Computed values

1. interface of In0.5Ga0.5As with In0.8125Ga0.1875P, (001) orientation, at the in-plane lattice constant of In0.375Ga0.625As: HSE06 + SOC electron barrier from the first layer into the second 0.322 eV, hole barrier from the first layer into the second 0.475 eV, computed first layer's gap 0.708 eV, computed second layer's gap 1.51 eV
2. LiBaN in P63/mmc: r²SCAN net moment 0.00 μB/atom
3. P42/mnm TaO2(100) on P63/mmc BN(0001): r2SCAN+rVV10 shortest distance across 3.01 Å, interface dipole -0.00301 eV
4. TiN(001) on LiF(001) (rock salt structure): r2SCAN+rVV10 spacing 2.22 Å
5. ZrSiO4 (100)/PbTi3O7 (001) heterointerface: r2SCAN+rVV10 with HSE06 band edges valence offset (film less substrate) -1.42 eV, conduction offset (film less substrate) 1.79 eV
6. LiKSi4N6 in Cm: r²SCAN energy of formation -1.17 eV/atom
7. W3Zr2Si in P4332: r²SCAN shear modulus 83 GPa, Young's modulus 219 GPa
8. CaSe (100)/RbGeI3 (100) heterointerface: r2SCAN+rVV10 with HSE06 band edges valence offset (film less substrate) -1.32 eV, conduction offset (film less substrate) 1.17 eV
9. Y2O2(O2) in P3121: r²SCAN volume 12.8 Å³/atom; vs measured: Y2O2(O2) (P21/c): volume = 17.16 Å³/atom (diffraction)
10. NbN in P-62m: r²SCAN net moment 0.00 μB/atom
11. V (100) grown on CuRhO2 (01-12): r2SCAN+rVV10 (remark: this method failed a lab check: work of separation) work of separation 4.35 J/m²
12. Fm-3m Co2MnSi(110) on Pnma GdGaO3(001): r2SCAN+rVV10 with HSE06 band edges (remark: this method failed a lab check: a barrier's change between two metals on one substrate; 4f levels left out) electron barrier 2.17 eV, hole barrier 3.65 eV
13. hexagonal CdS (10-10) grown on Zn2V2O7 (111): r2SCAN+rVV10 work of separation 0.581 J/m², shortest distance across 2.27 Å, interface dipole 0.286 eV
14. ZnRu in Pm-3m: r²SCAN energy of formation 0.09 eV/atom
15. Sc (0001) in contact with YF3 (111) (β-YF3 type): r2SCAN+rVV10 spacing 1.26 Å
16. CrSbS4 bilayer: r2SCAN+rVV10 (remark: this method failed a lab check: work of separation) work of separation 0.271 J/m²
17. Mg4Nb2O9 (0001) contacted by Fe4N (111): r2SCAN+rVV10 with HSE06 band edges (remark: this method failed a lab check: a barrier's change between two metals on one substrate) electron barrier 1.78 eV, hole barrier 3.46 eV
18. RbC8 in Fddd: r²SCAN shear modulus 73 GPa, Young's modulus 178 GPa
19. Mo (100) grown on MgF2 (110), fit 3: r2SCAN+rVV10 shortest distance across 2.18 Å, interface dipole -0.162 eV
20. Hf4Ga2N in P4/mmm: r²SCAN energy of formation -0.78 eV/atom
21. TaC (100) grown on SrSe (100): r2SCAN+rVV10 (remark: this method failed a lab check: work of separation) work of separation 0.696 J/m²
22. Cu3Sn (001) grown on NaBr (100): r2SCAN+rVV10 shortest distance across 3.02 Å, interface dipole 0.756 eV
23. interface of GaAs0.25Sb0.75 with In0.0625Al0.9375As, (001) orientation, at the in-plane lattice constant of In0.275Al0.725As: HSE06 + SOC electron barrier from the first layer into the second -0.108 eV, hole barrier from the first layer into the second 1.25 eV, computed first layer's gap 0.696 eV, computed second layer's gap 1.84 eV
24. Ta3Al2C (110) grown on BeS (110): r2SCAN+rVV10 (remark: this method failed a lab check: work of separation) work of separation 1.21 J/m²
25. PdCoO2 (0001) grown on ZrTe (10-11): r2SCAN+rVV10 shortest distance across 1.94 Å
26. CdF2 (111) grown on PrNbO4 (22-1): r2SCAN+rVV10 work of separation 1.92 J/m², shortest distance across 2.31 Å, interface dipole -0.111 eV
27. CaS (100) grown on Bi2OS2 (001): r2SCAN+rVV10 work of separation 0.865 J/m², shortest distance across 2.92 Å, interface dipole -0.646 eV
28. WSe2 (0001) grown on Tm2O2S (0001), fit 2: r2SCAN+rVV10 work of separation 0.365 J/m², shortest distance across 3.10 Å, interface dipole -0.0405 eV
29. Sr2Sn (100)/tetragonal ZrO2 (001) heterointerface: r2SCAN+rVV10 with HSE06 band edges valence offset (film less substrate) 5.53 eV, conduction offset (film less substrate) 0.364 eV
30. SnSe2 (0001) grown on BaTiSi3O9 (0001): r2SCAN+rVV10 work of separation 0.300 J/m², shortest distance across 2.85 Å, interface dipole -0.0190 eV
31. CaZn2As2 (0001) contacted by Zr2Se (010): r2SCAN+rVV10 with HSE06 band edges (remark: this method failed a lab check: a barrier's change between two metals on one substrate) electron barrier 0.512 eV, hole barrier 0.701 eV
32. V3CAs in Cmcm: r²SCAN energy of formation -0.60 eV/atom